First-principles data

Q: What does HSE06+D3(BJ) give for 1T-tin diselenide (uniaxial strain ∥ [1-100]: +0.75%)?
A: The computed band gap is 1.3 eV.
In experiments on unstrained SnSe2 (1T layered hexagonal (trigonal), P-3m1), the band gap is 1.0 eV (optical absorption).

Q: What does MACE-MPA-0 (machine-learned potential) give for Ba2SbO6 (space group Fm-3m, #225) (remark: without LO-TO splitting)?
A: The top optical phonon is 586 cm-1.